DFT results

Q: What does DFT-PBE give for zinc blende boron monophosphide [F-43m, cubic] (at 3 GPa)?
A: The volume is 11.6 Å³ per atom.
Measurements on BP (F-43m) at ambient pressure find a volume of 11.77 Å³/atom (diffraction).

Q: What does DFT-PBEsol give for In2GaAs3 [I-4m2, tetragonal]?
A: The energy of formation is -0.22 eV per atom.